Simulation summary

| Formula | Space group | System | Method | Remark | Result | expt. |
|---|---|---|---|---|---|---|
| CrLiS<sub>2</sub> | P-3m1, no. 164 | - | r2SCAN+rVV10 | - | largest atomic moment 2.67 μB; magnetisation 0.00 T; lead of parallel spins over the best other order -14 meV per magnetic atom | ordered moment 2.26 μB (for Cr, powder neutron diffraction) |
| BaBe2N2 | I4/mcm | - | r²SCAN | - | density 4.53 g/cm³; energy above competing phases -109 meV/atom; cohesive energy 4.99 eV/atom | - |
| niningerite (MgS) | - | - | r²SCAN | - | shear modulus 57 GPa; Young's modulus 139 GPa | - |
| In3BrCl2 | Cm | - | r²SCAN | - | formation energy -0.85 eV per atom | - |
| AlScLa<sub>2</sub>O<sub>6</sub> | R-3, no. 148 | - | r2SCAN, of the electrons alone, at long wavelengths | - | refractive index 2.138; birefringence 0.061 | - |
| BiAsO<sub>4</sub>(001) slab | I4<sub>1</sub>/a, no. 88 | - | DD-RSH-CAM, with the vacuum from r2SCAN+rVV10 | - | ionisation energy by DD-RSH-CAM 8.87 eV; electron affinity by DD-RSH-CAM 3.65 eV | - |
| Hg2Zr5N4 | P-3m1 | - | a learned potential, on slabs that it relaxed and DFT didn't | - | mean surface energy of the equilibrium shape, from slabs that a learned potential relaxed and DFT didn't 1.54 J/m²; share of the equilibrium shape on its main form of face, from slabs that a learned potential relaxed and DFT didn't 64 %; flatness of the equilibrium shape, from slabs that a learned potential relaxed and DFT didn't 1.42; elongation of the equilibrium shape, from slabs that a learned potential relaxed and DFT didn't 1; sphericity of the equilibrium shape, from slabs that a learned potential relaxed and DFT didn't 0.85 | - |
| ZrNF | R-3m, no. 166 | - | r2SCAN+D4 | - | formation energy -2.85 eV per atom | - |
| BaIr2Sn2 | I4/mmm | - | r²SCAN | - | computed band gap 0.00 eV | - |
| InAsO<sub>3</sub> | R-3, no. 148 | - | HSE | - | computed band gap 1.16 eV | - |
| GaAs: GaAs with 2 N and 1 H added, and 2 As and 1 Ga removed, in charge state −2, structure 5d473d | - | - | Our DFT code (PBEsol) | - | energy from the start 0.02 eV | - |
| V<sub>2</sub>TlCs<sub>3</sub>O<sub>6</sub>F<sub>2</sub> | C2, no. 5 | - | r²SCAN | - | density 4.65 g/cm³; energy above competing phases 7 meV/atom; cohesive energy 4.79 eV/atom | - |
| CoV2O7 | R-3 | - | r2SCAN+U | - | volume 14.5 Å³ per atom | - |
| alpha-La<sub>2</sub>S<sub>3</sub> | - | - | r2SCAN+rVV10 | - | volume 24.9 Å³ per atom | volume 25.78 Å³/atom (diffraction) |
| HfO2: monoclinic HfO2 with 1 Ag, 1 C, 1 O and 1 H added, in charge state +2, structure 92ee82 | - | - | Our DFT code (PBEsol) | - | energy from the start 0.05 eV | - |
| NdAl3C3 (neodymium aluminum carbide) | P6_3/mmc | - | r²SCAN | - | volume 13.2 Å³ per atom | - |
| CuGaSe2, doped with 10^19 cm⁻³ P, grown at 850 °C with anion share 1 and copper share 1 | - | - | VASP (PBEsol with hybrid band edges) | in holes, at the solubility limit | log10 of the doping limit per cm³ 11.76 | - |
| SnPtTb | Pnma, no. 62 | - | r²SCAN | - | density 11.95 g/cm³; energy above competing phases 20 meV/atom; states at Fermi level 0.45 per eV per atom | - |
| SnAlCuSe<sub>4</sub>(001) slab | I-4, no. 82 | against: TiO2 | HSE06, with the vacuum from r2SCAN+rVV10 | - | ionisation energy by HSE06 5.53 eV; electron affinity by HSE06 3.93 eV | - |
| MgAg<sub>2</sub>Br<sub>4</sub> | Fd-3m, no. 227 | ion: Ag, by: vacancy, directions: 3 | r2SCAN+rVV10 (on a learned potential's structures, which DFT didn't relax again where its forces were small, with any size correction from that potential's own relaxations) | - | migration barrier for Ag by vacancies in all three directions 0.15 eV | - |
| zinc-doped GaSe with a dopant concentration of 10^17.5 cm⁻³, grown at 600 °C and anion share 0 | - | - | Our DFT code (r2SCAN) | - | log10 of the holes per cm³ 16.93; acceptor level 0.149 eV; log10 of the compensating charge per cm³ 15.48; supersaturation -0.0710 eV | - |
| InY<sub>2</sub>(0001) slab | P6<sub>3</sub>/mmc, no. 194 | - | GGA-PBE | - | surface energy 1.07 J/m² | - |
| Cs<sub>2</sub>TeF<sub>6</sub> | P31c, no. 159 | H<sub>i</sub> | r2SCAN+rVV10, against HSE06's band edges | - | interstitial hydrogen's donor level below the conduction-band bottom 2.22 eV; defect's acceptor level, above the valence-band top 3.70 eV; defect's deepest level, from the nearer band edge 2.22 eV | - |
| PdCuO<sub>2</sub>(100) slab | Pmmm, no. 47 | - | r²SCAN | - | work function 5.68 eV | - |